Q: What does r²SCAN's bands fitted to HSE06's (with spin-orbit coupling) give for MgB4 in Pnma (temperature: 900, bands: hse06, carriers: electrons, doping: 19)?
A: The band gap of the bands used, in HSE06 with spin-orbit coupling is 0.67 eV.

Task: estimate the HSE06 result for Li3OCl in Pm-3m.
Answer: formation energy -1.89 eV per atom

Q: What does r²SCAN+U give for CrRb2O3 in C2/c (remark: the magnetic order is undecided)?
A: The largest atomic moment is 1.59 μB, the magnetisation is 0.23 T and the lead of parallel spins over the best other order is 0.0 meV per magnetic atom.

Task: estimate the r²SCAN+rVV10, quasi-harmonic to first order result for Cs2NaVO4 in P21/m.
Answer: mean linear thermal expansion at 300 K by r2SCAN 22.1 10⁻⁶/K, mean Grüneisen parameter at 300 K by r2SCAN 1.44 and thermal pressure coefficient at 300 K by r2SCAN 2.56 MPa/K

Q: What does r²SCAN give for GaCdON in Pca21?
A: The lattice thermal conductivity in its best direction at 300 K by the Boltzmann equation in r2SCAN is 16.84 W/(m K).

Q: What does r²SCAN+rVV10 give for the In2TiMg(102) surface in P4/mmm?
A: The surface energy is 0.92 J/m².

Q: What does r²SCAN give for the AuTa2(101) surface in P42/mnm?
A: The surface energy is 2.39 J/m².

Task: estimate the HSE06 result for Hf2(CN2)N2 in P-3m1.
Answer: computed least direct gap 3.84 eV, computed band gap with spin-orbit coupling 3.52 eV, density 8.19 g/cm³ and energy above competing phases -7 meV/atom

Q: What does HSE06, on the structure from r²SCAN, of the electrons alone, at long wavelengths give for PaMn3O6 in P1?
A: The birefringence is 0.184 and the refractive index is 2.160.

Task: estimate the r²SCAN result for Cu7Ni in Fm-3m.
Answer: magnetic moment 0.00 μB per atom

Task: estimate the r²SCANh, of the electrons alone, at long wavelengths result for MgBeTe2 in I-42d.
Answer: birefringence 0.013 and refractive index 2.399

Q: What does r²SCAN give for Bi2TeO6 in Cmce?
A: The magnetic moment is 0.00 μB per atom.

Q: What does a hydrogen-like model (on r²SCAN's band mass) give for a Si-for-Al substitution in Al3GaN4 in Pm (remark: a hydrogen-like estimate)?
A: The defect's donor level, below the conduction-band bottom is 0.05 eV and the defect's deepest level, from the nearer band edge is 0.05 eV.

Q: What does r²SCAN give for the AlPt3Fe2(021) surface in Cmmm?
A: The work function is 4.29 eV.

Q: What does strained cells' levels (r²SCAN, without spin-orbit coupling) give for ZnAlAsS in R3m?
A: The electrons' deformation potential is 4.0 eV.

Task: estimate the r²SCAN+U result for CuCsO in Cmcm.
Answer: magnetic moment 0.00 μB per atom

Q: What does PBEsol give for Zn2PtTi in Fm-3m?
A: The shear modulus is 48 GPa and the Young's modulus is 132 GPa.

Task: estimate the r²SCAN result for Co5Al3 in P4/mmm.
Answer: volume 11.3 Å³ per atom

Task: estimate the r²SCAN+rVV10 result for MnMg4Se5 in I-4.
Answer: formation energy -1.33 eV per atom

Task: estimate the r²SCAN+rVV10 result for tetradymite (Bi2Te2S) in R-3m.
Answer: volume 31.9 Å³ per atom
Experimentally, it has a volume of 32.48 Å³/atom (diffraction).

Task: estimate the HSE06 result for ZnTe (carriers: holes).
Answer: hole mass in HSE06, in the lightest direction 0.47 mₑ, hole mass in HSE06, in the heaviest direction 0.47 mₑ, density-of-states mass of the holes in HSE06 0.73 mₑ, assured density-of-states mass of the holes in HSE06 0.73 mₑ, complexity factor of the holes in HSE06 2.0 and assured complexity factor of the holes in HSE06 2.0

Task: estimate the G0W0@r²SCAN result for Bi2Mg in C2/m.
Answer: lifetime of electrons at 2 eV by G0W0 8.6 fs, inelastic mean free path of electrons at 2 eV by G0W0 6.6 nm, inelastic mean free path of electrons at 5 eV by G0W0 1.7 nm, lifetime of holes at 2 eV by G0W0 6.0 fs and inelastic mean free path of holes at 2 eV by G0W0 4.5 nm

Q: What does r²SCAN give for the CdCu2O4(211) surface in I41/a (remark: may be polar)?
A: The surface energy is 1.36 J/m².

Task: estimate the r²SCAN result for Cu6SnMoS8 in F-43m.
Answer: magnetic moment 0.00 μB per atom

Q: What does r²SCAN give for CuDy3O in Cmcm (remark: 4f moments left out)?
A: The magnetic moment is 0.00 μB per atom.

Q: What does G0W0@r²SCAN (with r²SCAN's spin-orbit coupling added) give for HgMg4S5 in R-3m?
A: The computed least direct gap by G0W0 with spin-orbit coupling is 2.58 eV and the computed excess of the least direct gap over the band gap by G0W0 with spin-orbit coupling is 0.50 eV.

Task: estimate the r²SCAN+rVV10 result for MnAl3 in I4/mmm.
Answer: magnetic moment 0.00 μB per atom

Q: What does harmonic phonons in HSE06 (as a correction to r²SCAN's) give for corundum-type Ta2Mg4O9?
A: The mean phonon frequency by HSE06 is 391 cm⁻¹, the zero-point energy by HSE06 is 72.7 meV per atom, the lowest phonon among the waves that double the cell (negative if imaginary) by HSE06 is 41 cm⁻¹, the top of the phonon spectrum by HSE06 is 830 cm⁻¹, the root-mean-square displacement of O along one axis at 0 K by HSE06 is 0.0523 Å and the mean force constant of O by HSE06 is 238 N/m.

Q: What does r²SCAN+rVV10 give for AuCa in Cmcm?
A: The density is 7.95 g/cm³, the energy above competing phases is -41 meV/atom, the cohesive energy is 3.82 eV/atom and the states at Fermi level is 0.63 per eV per atom.

Q: What does r²SCAN give for WSrN3 in C2/m (temperature: 300, grain: 20)?
A: The lattice thermal conductivity in its best direction at 300 K by the Boltzmann equation in r2SCAN is 11.10 W/(m K), the mean lattice thermal conductivity with one isotope of each element at 300 K by the Boltzmann equation in r2SCAN is 7.96 W/(m K), the share of the heat-carrying phonons' scattering that is by four-phonon collisions at 300 K by the Boltzmann equation in r2SCAN is 4.8 %, the free path beyond which half of the heat is carried at 300 K by the Boltzmann equation in r2SCAN is 39.8 nm, the lattice thermal conductivity along a at 300 K by the Boltzmann equation in r2SCAN is 5.18 W/(m K) and the lattice thermal conductivity along b at 300 K by the Boltzmann equation in r2SCAN is 11.10 W/(m K).

Q: What does r²SCAN give for TiSi2O6 in C2/c?
A: The lattice thermal conductivity in its best direction at 300 K by the Boltzmann equation in r2SCAN is 13.91 W/(m K) and the rise in the lattice thermal conductivity in r2SCAN at 300 K with one isotope of each element is 0.45 %.

Q: What does r²SCAN give for the (10-1) surface of YZr5O12 in P1 (remark: may be polar)?
A: The surface energy is 1.25 J/m².